First-principles data

hexagonal Ga2 La3 Pd3 Tl1 [P6̄] / PET-OMAD-S (machine-learned potential) / min. optical phonon freq. at Γ (imag. as negative) -33.56 cm^-1
mullite-type Bi₂Fe₂Al₂O₉ / r2SCAN meta-GGA / magnetization M 0.00 μB/atom
tetragonal Co1 Fe6 Mn1 [I4/mmm] / DFT (PBE) / theoretical energy band gap 0.00 eV
rhombohedral Al5 As2 P3 [R3m], -1% [0001] uniaxial strain / DFT (PBE) / V/N 21.8 Å³/atom
moganite (silicon(IV) oxide) [C2/c], under uniaxial strain of +2% in the [001] direction, other dimensions fixed / r2SCAN meta-GGA (remark: doubtful) / hole effective mass (harmonic mean over directions) 3.173 mₑ
rhombohedral BiAlO₃ [R3c], biaxially strained by -2.25% in the (0001) plane, cell otherwise fixed / HSE06@PBE / theoretical energy band gap 3.97 eV
monoclinic CrPS₄ (chromium phosphorus tetrasulfide) [C2/m], ε_biax = -1.5% in the (001) plane / DFT-LDA / V/N 18.4 Å³/atom [expt.: unstrained CrPS4 (C2): volume = 20.16 Å³/atom (diffraction)]
tetragonal CdO (cadmium monoxide) [P4/nmm] / DFT-LDA / V/N 12.4 Å³/atom [expt.: CdO (Fm-3m): volume = 12.95 Å³/atom (diffraction)]
VFe2Al [Fm-3m] / DFT (PBEsol) / near-Fermi-level density of states (DOS, window half-width ≈ 0.2 eV) 0.105 states/eV per atom / G_Hill 147.3 GPa / E_VRH 366.7 GPa / elastic stiffness constant C11 445.6 GPa / elastic stiffness constant C12 136.5 GPa / elastic stiffness constant C44 142.7 GPa
tetragonal Bi1 Fe1 Te2 Zr2 [P4̄m2], ε_biax = +3% in the (001) plane / PW91 / magnetization M 0.33 μB/atom
orthorhombic Al1 N1 Zr3 [Cmcm], ε_biax = -1.5% in the (001) plane / SevenNet-0 (machine-learned potential) / strain energy per atom 4.922 meV atom⁻¹ / ⟨σ∥⟩ (tension positive) -3.050 GPa
Nb [Im-3m] / TPSS / near-Fermi-level density of states (DOS, window half-width ≈ 0.2 eV) 1.499 states/eV per atom / Fermi-surface average of vF 5.655 10⁵ m/s
rhombohedral Ga1 In1 N2 [R3̄m] / TPSS / conduction-band effective mass 0.09 mₑ
orthorhombic Ir3 O8 Ti1 [Cmmm] / DFT (PBEsol) / longest center-to-vertex distance in the Ti coordination polyhedron 1.960 Å
trigonal C3 Pb1 Si3 Sn1 [P3m1] / DFT (PBE) (remark: doubtful: it includes the strain energy of another functional's geometry) / formation enthalpy 0.44 eV atom⁻¹
tetragonal Cu2 Ga1 Zn1 [P4/mmm] / DFT (PBE) / elastic stiffness constant C13 105.2 GPa / elastic stiffness constant C33 112.3 GPa / elastic stiffness constant C44 54.23 GPa / Poisson's ratio (Voigt–Reuss–Hill average) 0.387 / isotropic aggregate VP 4.198 km s⁻¹ / S-wave velocity of the polycrystalline material 1.804 km s⁻¹
trigonal Cd4 Hg1 S5 [P3m1], ordered, space group P3m1, 20% unlike pairs / PBE+D3 / theoretical energy band gap 0.59 eV
cubic Ga1 Mn1 Ni2 [Fm3̄m], ε_biax = -0.5% in the (001) plane / PET-OMat-S (machine-learned potential) / strain energy per atom -0.139 meV atom⁻¹ / ⟨σ∥⟩ (tension positive) 0.347 GPa
trigonal Pb2 S2 Se1 Zn1 [P3̄m1] / PET-OMat-S (machine-learned potential) / min. optical phonon freq. at Γ (imag. as negative) -52.98 cm^-1
Hf1 S2 Se2 Sn1, free-standing 2D crystal / r2SCAN meta-GGA (remark: doubtful) / electron affinity 6.21 eV
rhombohedral Al2 Hf1 O6 Pb1 [R32] / DFT (PBE) / formation enthalpy -2.54 eV atom⁻¹
Rb2VO3 [Cmce] / PBE+U / magnetization M 0.00 μB/atom
VNiF [R3m], -0.75% biaxial strain in the (0001) plane / DFT (PBE) / unit cell dimension a 2.601 Å / cell parameter along the c axis 17.60 Å / crystal density 6.217 g/cm^3 / mean nearest-neighbour (NN) spacing 2.201 Å / shortest center-to-vertex distance in the Ni coordination polyhedron 2.444 Å / longest center-to-vertex distance in the Ni coordination polyhedron 2.601 Å
tetragonal Al1 Ge2 O6 Ta1 [P4/mmm] / DFT (PBEsol) / V/N 11.4 Å³/atom
monoclinic Si11 Sn1 [Cm], -0.75% [001] uniaxial strain / PBE0@PBE / theoretical energy band gap 1.57 eV
orthorhombic Cd7 S3 Se2 Te2 [Imm2] / PBEsol+D3(BJ) (remark: doubtful: it includes the strain energy of another functional's geometry) / formation enthalpy -0.44 eV atom⁻¹
SrHf5 [P2/m] / rSCAN (remark: doubtful: it includes the strain energy of another functional's geometry) / formation enthalpy 0.39 eV atom⁻¹
zinc metagermanate ilmenite, external pressure of 4.5 GPa / DFT (PBEsol) / unit cell dimension a 4.961 Å / cell parameter along the c axis 13.68 Å / crystal density 6.359 g/cm^3 / mean nearest-neighbour (NN) spacing 1.897 Å [expt.: ZnGeO3 (ilmenite type, high-pressure phase, R-3): a = 4.957, c = 13.86 Å]
tetragonal Ge1 S8 Si2 Zr1 [I4̄] / MACE-MPA-0 (machine-learned potential) / min. optical phonon freq. at Γ (imag. as negative) 39.14 cm^-1
monoclinic Ge2 Si2 Ta1 Ti1 [C2] / DFT (PBE) / near-Fermi-level density of states (DOS, window half-width ≈ 0.2 eV) 0.301 states/eV per atom
rhombohedral Cl4 Cs1 K3 [R3̄m], -0.8% [112̄0] uniaxial strain / PBE+D3(BJ) / conduction-band effective mass 0.44 mₑ
monoclinic Al2 Ga1 N4 Y1 [C2/m] / DFT (PBEsol) / formation enthalpy -1.07 eV atom⁻¹